In₄TeSeS₂ (Pm), nanosheet, 2 layers
functional: r2SCAN+D3(BJ)
hole mass (harmonic mean over directions): 0.288 m_e

TaMoS4 (P-6m2), Re substituting for Mo, under -1.2% of biaxial strain in the (0001) plane, 1 in 4
functional: PET-OMat-S (machine-learned potential)
remark: doubtful: it includes the strain energy of another functional's geometry
substitution energy: 1.39 eV

WTiSe₂Te₂ (P6̄m2), neutral tungsten-on-titanium antisite defect (W_{Ti}), 24-atom cell
functional: rev-vdW-DF2
density of states within about 0.4 eV of the Fermi level: 0.488 states/eV per atom

ZrW2 (Fd-3m), neutral W-on-Zr antisite, 24-atom cell, W-rich
functional: SCAN
remark: doubtful: it includes the strain energy of another functional's geometry
formation energy: 1.62 eV

AgBiAsI (R3m), neutral Bi-on-I antisite, 28-atom cell
functional: DFT-PBE
mean outward shift of the defect site's first shell of neighbours: -0.138 Å
largest shift of a host atom: 0.248 Å

Zn₄S₃O (P4̄3m)
functional: PBEsol+D3
volume: 17.0 Å³ per atom

malayaite (CaSnSiO₅)
functional: DFT-PBEsol
volume: 12.3 Å³ per atom
experiment: volume = 12.17 Å³/atom (diffraction)

keatite (SiO₂), (001) facet, 9.1 Å film
functional: MS2
electron affinity: 4.49 eV
experiment: SiO2 (amorphous): electron affinity = 0.9 eV (300 K, approximate)